Calculated properties

When orthorhombic CsPbBr3 is calculated with PBE+D3, the bulk modulus is 18 GPa. In the lab, CsPbBr3 (Pnma) shows a bulk modulus of 17.5 GPa (orthorhombic perovskite, 300 K, high-pressure synchrotron powder XRD).
When Be4Si2O7(OH)2 (Cmc2_1) is calculated with BLYP, the bulk modulus is 82 GPa. Measurements on it find a bulk modulus of 72 GPa (bertrandite, high-pressure X-ray diffraction).